| formula | symmetry | theory | remark | volume [Å³ per atom] | measured |
|---|---|---|---|---|---|
| hafnium titanium nitride (HfTi₂N₃) | P3̄m1, #164 | SevenNet-l3i5 (machine-learned potential) | - | 10.3 | - |
| intermetallic NaSnBi₂ | P4/mmm, #123 | MACE-MPA-0 (machine-learned potential) | - | 29.5 | - |
| PdNiGeSi | Pmn2₁, #31 | DFT (LDA) | - | 13.6 | - |
| Sb4Se3STe2 | Pm | r2SCAN+D4 | - | 28.6 | - |
| NaZnSb | P4/nmm | PET-OMat-S (machine-learned potential) | - | 25.2 | volume 24.61 Å³/atom (diffraction) |
| bcc In | - | PET-MAD-S 1.6 (machine-learned potential) | - | 26.4 | In (I4/mmm): volume 26.14 Å³/atom (diffraction) |
| magnesium mercury sulfide (MgHgS₂) | R3m, #160 | DFT (LDA) | - | 23.3 | - |
| SiC₇ | Amm2, #38 | DFT (PBE) | - | 6.9 | - |
| yttrium aluminum nitride (YAl₃N₄) | Cmmm, #65 | DFT (PBE) | - | 10.1 | - |
| Ti₂N₂FBr | Pmm2, #25 | SevenNet-0+D3(BJ) (machine-learned potential) | - | 14.6 | - |
| indium bismuth gallium oxide (In₂BiGaO₆) | R3, #146 | WC | - | 12.8 | - |
| diamond cubic Sn | - | DFT (r2SCAN) | - | 35.4 | volume 34.19 Å³/atom (diffraction) |
| SnSiS4 | I-4 | DFT (PBE) | - | 26.7 | - |
| Ti3Sn | Cmcm | PET-MAD-S 1.6 (machine-learned potential) | - | 18.0 | - |
| Mg₂Cd₂SnSiO₈ | Imm2, #44 | DFT (r2SCAN) | - | 11.7 | - |
| Si₂SnGe | P4̄m2, #115 | PET-OMAD-S (machine-learned potential) | - | 24.0 | - |
| yttrium niobium oxide (YNbO₄) | Cmmm, #65 | MACE-MPA-0 (machine-learned potential) | - | 13.8 | YNbO4 (C2/c): volume 12.22 Å³/atom (diffraction) |
| VPO₅ | C2/m, #12 | PET-OMat-S (machine-learned potential) | doubtful: it relaxed to a cell whose proportions differ from the given one's by over 8% | 13.3 | VPO5 (Pnma): volume 11.87 Å³/atom (diffraction) |
| Sn₂Ge₂CSi₇ | Cm, #8 | GFN1-xTB (tight binding) | - | 21.4 | - |
| rubidium lanthanum silicide (RbLaSi₄) | C222₁, #20 | DFT (PBEsol) | - | 23.2 | - |
| antiperovskite Ca₃NBi | Pm3̄m, #221 | DFT (PBE) | - | 23.8 | volume 23.36 Å³/atom (diffraction) |
| Al₃As₂P | I4̄m2, #119 | PET-MAD-S 1.6+D3(BJ) (machine-learned potential) | - | 21.8 | - |
| Rh | Fm3̄m, #225 | DFT (PBEsol) | - | 13.5 | volume 13.75 Å³/atom (diffraction) |
| W₃S₄Se₂ | Cm, #8 | PBE+D3(BJ) | - | 18.2 | - |